H₃PO₄-induced splitting of Ti(OH)₃-OTi(OH)₃ (TiO₂ model cluster) at its Ti–O bond under aqueous conditions, +3 explicit H₂O, c(etchant) = 1 mol/L, metal first coordinates the entering group, alternative to the most favorable path found by ωB97M-V/C-PCM//B3LYP-D4 (remark: this method missed its lab check; the metal has fewer neighbors than in many solids, so may react far more easily than its film; the metal may hold too few waters; ωB97M-V's barriers on metals are below measured ones; forms with a further bridge, which can be much lower, were left out) => maximum Gibbs energy rise from the reactants or any minimum to a later transition state at 25 °C 57.1 kJ mol⁻¹
one molybdenum atom on an unsupported 1T-HfSe₂ monolayer with two selenium vacancies, one on each side, at the closest possible distance, at the saddle point for penetration through the sheet by r2SCAN+rVV10 (remark: the spin state depends on the k-mesh) => Mo magnetic moment (Hirshfeld) 1.11 μ_B, net spin magnetization 0 μ_B
fluorinated α-Al2O3(0001), with 15.3 F per nm², ligand transfer F* + AlCl(CH3)2 → Cl* + AlF(CH3)2, which hands Cl to a top Al atom (originally bonded to 3 O and 3 F; already with 2 Cl in place of as many F), 1.37 nm² cell by rev-vdW-DF2//r2SCAN+rVV10 (remark: not checked against measurements; a surface atom is also pulled from its site; the product has a lower form) => ΔE_r from isolated reactants to desorbed products 1.35 eV, reaction energy of the product desorption step 1.44 eV
180° wall between polar domains on the (10-10) plane of wurtzite AlN, m-plane IDB*, +4% basal-plane biaxial strain by r2SCAN+rVV10 (remark: not checked against measurements; small changes of the gap are unreliable) => theoretical energy band gap (of a single domain, on the supercell's k-mesh) 4.06 eV, theoretical energy band gap (with the walls, on the supercell's k-mesh) 3.96 eV, E_VBM − E_VBM(single domain) 0.06 eV, CBO relative to a single domain -0.03 eV
amorphous SiO₂ with 4.1 OH/nm², reaction O-H* + HfCp(NMe2)3 → O-Hf(C5H5)(NMe2)2* + HNMe2 (HfCp(NMe2)3 = (cyclopentadienyl)tris(dimethylamido)hafnium) at a full inhibitor layer of benzotriazole (bound by benzotriazole + OH* → C6H4N3* + H2O; 2.1 per nm²), 1.45 nm² slab cell, gas phase at 10 Pa by transition-state theory on rev-vdW-DF2//r2SCAN+rVV10 (remark: not checked against measurements; from a constrained structure, not a true saddle; one patch of a glass that a learned potential made; the slab has a lower form; the top may be a constrained point on the way into the layer; with estimated vibrations) => Arrhenius activation energy at 250 °C, relative to the adsorbed state 0.47 eV, log10 of the rate constant from the adsorbed state in s⁻¹ at 250 °C 7.6, common logarithm of the rate coefficient for the reverse process (per second) at 250 °C 5.3, log10 of the reaction probability at 250 °C -3.9
5-layer stack of MoS2 in AbA BcB CaC AbA BaB stacking, stacking order: bottom → top, anions: uppercase by rev-vdW-DF2 (remark: not checked against measurements) => valence band edge E_v relative to the vacuum above the top surface -5.578 eV, energy of the conduction band bottom with the top-side vacuum level set to zero -4.667 eV
hexagonal LiAu₃Sn₄ [P6₃mc] by r2SCAN meta-GGA => cell parameter a 4.520 Å, unit cell dimension c 20.722 Å [measured: a = 4.483, c = 20.557 Å (diffraction)]
an O vacancy holding one H in amorphous Ga2O3, mean over sites by HSE06 + transition-state theory with r2SCAN prefactors (remark: a learned potential made the glass; not checked against measurements) => log10 of the jump rate in Hz at 100 °C, lowest-barrier H hop between metal neighbours, charge state +1 -8.4, log10 of the jump rate in Hz at 250 °C, lowest-barrier H hop between metal neighbours, charge state +1 -2.1, log10 of the jump rate in Hz at 400 °C, lowest-barrier H hop between metal neighbours, charge state +1 1.3
monoclinic HfO2 [P21/c], vacancy of Hf next to a vacancy of O, charge -2, on the O site with 3 Hf at 2.04 to 2.14 Å, atom: Hf with 6 O at 1.92 to 2.25 Å, 2.3 Å from the defect by r2SCAN ΔSCF (remark: such values missed their lab check, which had only other elements; the frozen core may make Hf's shifts 10 to 20% too large) => Hf 4f XPS chemical shift relative to the defect-free host -0.46 eV, Hf 4f BE shift due to initial-state effects, relative to the perfect lattice -0.47 eV, core-hole screening component of the hafnium 4f XPS chemical shift vs. the defect-free crystal 0.01 eV
Mo(110)/wz-Al₀.₆₇Sc₀.₃₃N(0001)/Mo(110) heterostructure under short-circuit conditions, 8 cation planes thick, ordered alloy with zigzag chains of the rarer cation, bcc Mo strained to fit the film, abrupt single-domain model, with 2/3 N added for each outermost cation at its top interface, polarized away from the top interface by r2SCAN+rVV10 (remark: not checked against measurements; an electrode reconstructed; includes any change in the interface's reconstruction) => energy relative to the stoichiometric interface (N₂ reference at 0 K, uncorrected) -0.72 eV per N added
isolated slab with 6 metal-atom layers built from bulk ferroelectric Pca21 Hf₀.₅Zr₀.₅O₂ in the (001) orientation, polar axis c, Hf and Zr in alternate planes, in-plane lattice relaxed, with areas as cut, with 1 × (OH⁻ added on the positive face and H⁺ added on the negative face) per 26 Å² cell by r2SCAN+rVV10 (remark: not checked against measurements) => lower principal in-plane strain from the bulk's lattice (positive if tensile) -1.71 %, higher principal in-plane strain from the bulk's lattice (positive if tensile) 1.22 %, energy gained by relaxing the in-plane lattice 11.9 meV per cation
MgO with a hydroxylated (111) face carrying bridging OH at an areal density of 13.1 nm⁻², S atom (in C2H5S, which has no bond to the surface; bonded to C) of the adsorbed product of the step OH* + EtSH → SEt* + H2O, at a coverage of 1.09/nm² by r2SCAN ΔSCF on r2SCAN+rVV10 geometries (remark: not checked against measurements; the product may have lower forms) => S 2p3/2 core-level shift relative to S bonded to H and C in gas-phase ethanethiol -5.13 eV, initial-state part of the S 2p3/2 shift (relative to S bonded to H and C in gaseous EtSH) -3.29 eV, final-state (screening) part of the S 2p3/2 shift (relative to S bonded to H and C in gaseous EtSH) -1.84 eV
a shorted capacitor of wurtzite Al0.67Sc0.33N (0001) between Ti-ended TiN(111) electrodes, 8 cation planes thick, ordered alloy with zigzag chains of the rarer cation, rock-salt TiN strained to fit the film, single domain, with 1/3 N added for each outermost cation at its top interface by r2SCAN+rVV10 (remark: not checked against measurements; the electrode is strained by up to 5.6%; an interface reacted) => energy difference between polarization states (up minus down) -0.67 J m-2
Al₀.₆₇Sc₀.₃₃N with 12.5% cation-site Hf doping compensated by 4.17% cation-site vacancies in the layered-hexagonal (h-BN-type) phase, layers held planar, zero pressure, one Al₂₄Sc₁₆Hf₆N₄₈ SQS by r2SCAN meta-GGA (remark: not checked against measurements) => total energy relative to the wurtzite structure 44.9 meV per formula unit
H at the coincidence-site-lattice (CSL) interface of Cu(111) and trigonal Ta₂N(0001) with Ta termination, A = 0.72 nm² per solute, coincidence lattice of 13:9 surface meshes, azimuthal rotation 13.9°, Ta₂N strained by -1.2% and -1.2% by DFT (PBEsol) (remark: the same calculation in r2SCAN missed its lab check; an idealized interface, with no sites tried inside the Ta2N; the conductor would break within itself first) => Rice-Wang embrittlement energy per solute atom, signed negative for embrittlers and positive for cohesion enhancers, solute ending up on the Ta₂N fracture surface -1.09 eV
amorphous InGaZnO₄ cooled from the melt at 3 K/ps, O atom (bonded to 1 In, 1 Ga and 1 Zn; 3.07 Å from the defect) at interstitial H (charge +1; as a hydroxyl; nearest metals Zn at 2.5 Å, Zn at 2.6 Å, In at 2.7 Å, Zn at 2.9 Å and Zn at 3.0 Å) by HSE06 on r2SCAN geometries (remark: such values missed their lab check; a learned potential made the glass) => C_Q (e²qQ/h) of ¹⁷O 5.28 MHz